Calculated properties

MVS run on Heusler TaCo2Al, +1% (001) biaxial strain, out-of-plane dimension fixed finished: D(E) averaged from about 0.2 eV below to about 0.2 eV above E_F = 0.211 states/eV per atom, mean Fermi velocity ⟨v_F⟩ = 4.454 10⁵ m/s, spin polarisation of the electronic states near the Fermi level = 97.68 %, largest local magnetic moment (spin contribution) = 1.196 μ_B; vs experimental value: unstrained TaCo2Al (Fm-3m): ordered moment 0.75 μB (for Co)
SCAN+rVV10 run on ZrHf4Co in P4/mmm, +1.2% uniaxial deformation along [001] finished: D(E) averaged from about 0.2 eV below to about 0.2 eV above E_F = 1.075 states/eV per atom